With LDA, we obtain for CoSe in P63/mmc (-3.6% uniaxial strain along [0001], other dimensions held) a density of states within about 0.2 eV of the Fermi level of 0.860 states/eV per atom.
With GGA-PBEsol, we obtain for WC-type hafnium nitride (at 5 GPa) a density of states within about 0.2 eV of the Fermi level of 0.728 states/eV per atom and an enthalpy relative to the P63/mmc structure of 385.6 meV/atom.
With revTPSS, we obtain for Hf2CN in No. 166 (+2% biaxial strain in the (11-20) plane) a density of states within about 0.2 eV of the Fermi level of 0.231 states/eV per atom and a mean Fermi velocity of 8.830 10⁵ m/s.
With r2SCAN+rVV10, we obtain for Al4C2Sn in No. 160 a density of states within about 0.2 eV of the Fermi level of 0.211 states/eV per atom.
Calculations on ZnReS4 in No. 10 (on the lattice of CrReS4) with GGA-PBEsol yield a density of states within about 0.2 eV of the Fermi level of 0.331 states/eV per atom.
Calculations on L1₁-ordered PtCu (-1% uniaxial strain along [0001]) with optB86b-vdW yield a density of states within about 0.2 eV of the Fermi level of 0.438 states/eV per atom and a mean Fermi velocity of 7.176 10⁵ m/s.
With optB86b-vdW, we obtain for CoFe3B2 in Fmm2 a density of states within about 0.2 eV of the Fermi level of 0.742 states/eV per atom, a spin polarisation near the Fermi level of -13.57 % and a largest spin moment on one atom of 1.903 μB.
Calculations on La2CrO4 in No. 139 with GGA-PBEsol yield a density of states within about 0.2 eV of the Fermi level of 0.340 states/eV per atom, a spin polarisation near the Fermi level of -63.59 % and a largest spin moment on one atom of 2.075 μB.
With r²SCAN, we obtain for Fe2Co3Ni3 in No. 115 a density of states within about 0.2 eV of the Fermi level of 0.592 states/eV per atom, a spin polarisation near the Fermi level of -58.68 % and a largest spin moment on one atom of 2.943 μB.
Calculations on a 2D form of ZrTiSe2Te2 with WC (remark: doubtful) yield a density of states within about 0.2 eV of the Fermi level of 0.291 states/eV per atom.
With GFN1-xTB (tight binding), we obtain for Ge2SiC in P-4m2 (+2% biaxial strain in the (001) plane) a density of states within about 0.2 eV of the Fermi level of 0.083 states/eV per atom, an energy relative to the unstrained cell of 6.753 meV/atom and a mean in-plane stress, positive in tension of 2.965 GPa.
With r²SCAN, we obtain for zirconium nitride (ZrN) in No. 194 a density of states within about 0.2 eV of the Fermi level of 0.290 states/eV per atom.
With rev-vdW-DF2, we obtain for Hg2Sb2Te5 in No. 164 (remark: doubtful) a density of states within about 0.2 eV of the Fermi level of 0.247 states/eV per atom.
Calculations on ZrTa2NbN4 in No. 65 with r²SCAN yield a density of states within about 0.2 eV of the Fermi level of 0.371 states/eV per atom.
Calculations on lanthanum ferrite (LaFeO3) in No. 167 (at 3 GPa) with GGA-PBE yield a density of states within about 0.2 eV of the Fermi level of 0.559 states/eV per atom, a spin polarisation near the Fermi level of -60.07 % and a largest spin moment on one atom of 2.454 μB. In experiments on LaFeO3 (Pnma) at ambient pressure, the ordered moment is 4.6 μB (for Fe).
Calculations on BaYCuCoO5 in No. 99 (+1% uniaxial strain along [100]) with GGA-PBEsol (remark: doubtful) yield a density of states within about 0.2 eV of the Fermi level of 0.395 states/eV per atom and a spin polarisation near the Fermi level of -32.74 %.
Calculations on rock-salt VN in Fm-3m with GGA-PBEsol (remark: doubtful: the cell's symmetry or starting geometry may have kept it from a lower structure) yield a density of states within about 0.2 eV of the Fermi level of 0.815 states/eV per atom, a mean Fermi velocity of 4.594 10⁵ m/s, a shear modulus (Hill average) of 178.3 GPa, a Young's modulus (Hill average) of 456.4 GPa, an elastic constant C11 of 693.8 GPa and an elastic constant C12 of 170.5 GPa. In experiments on it, the shear modulus is 159 GPa (isotropic average) and the Young's modulus is 357 GPa (NaCl type). In experiments on VN (cubic, Fm-3m), the C11 is 537 GPa (epitaxial single-crystal film on MgO(001), 2.6 um thick, SAW velocity directional variation) and the C12 is 121 GPa (epitaxial single-crystal film on MgO(001), 1.2 um thick, SAW velocity directional variation).
With GGA-PBEsol, we obtain for Ti3NbB4 in No. 6 (-3.6% biaxial strain in the (010) plane, other dimensions held) a density of states within about 0.2 eV of the Fermi level of 0.444 states/eV per atom.
With GGA-PBEsol, we obtain for alpha-tin in No. 227 a density of states within about 0.2 eV of the Fermi level of 0.064 states/eV per atom, a shear modulus (Hill average) of 22.01 GPa, a Young's modulus (Hill average) of 56.32 GPa, an elastic constant C11 of 63.30 GPa, an elastic constant C12 of 32.14 GPa and an elastic constant C44 of 27.75 GPa. In the lab, Sn (Fd-3m) shows a C11 of 70 GPa (inelastic neutron scattering data), a C12 of 29.3 GPa (semiconducting form) and a C44 of 36.2 GPa (gray tin). In the lab, Sn (β, I41/amd) shows a shear modulus of 18.4 GPa (293 K) and a Young's modulus of 50 GPa.
Calculations on TiCu in No. 166 with r²SCAN yield a density of states within about 0.2 eV of the Fermi level of 1.178 states/eV per atom and a mean Fermi velocity of 3.380 10⁵ m/s.
Calculations on L12 PdNi3 in Pm-3m with LAK yield a density of states within about 0.2 eV of the Fermi level of 1.142 states/eV per atom, a mean Fermi velocity of 2.959 10⁵ m/s, a spin polarisation near the Fermi level of -75.22 % and a largest spin moment on one atom of 0.959 μB.
Calculations on LaPt3Ga2 in P6/mmm (+3% biaxial strain in the (0001) plane, other dimensions held) with WC yield a density of states within about 0.2 eV of the Fermi level of 0.391 states/eV per atom, an energy relative to the unstrained cell of 32.39 meV/atom and a mean in-plane stress, positive in tension of 8.938 GPa.
With r²SCAN, we obtain for LuRu2Si2 in I4/mmm (on the lattice of LaRu2Si2) a density of states within about 0.2 eV of the Fermi level of 0.475 states/eV per atom.
With LDA, we obtain for gold (Au) in No. 225 a density of states within about 0.2 eV of the Fermi level of 0.280 states/eV per atom, a mean Fermi velocity of 13.46 10⁵ m/s, a shear modulus (Hill average) of 25.23 GPa, a Young's modulus (Hill average) of 72.56 GPa, an elastic constant C11 of 213.7 GPa and an elastic constant C12 of 186.0 GPa. Experimentally, it has a shear modulus of 27 GPa (polycrystal, pure, annealed), a Young's modulus of 81 GPa (fcc, 293 K), a C11 of 190 GPa and a C12 of 163 GPa (fcc, 298 K).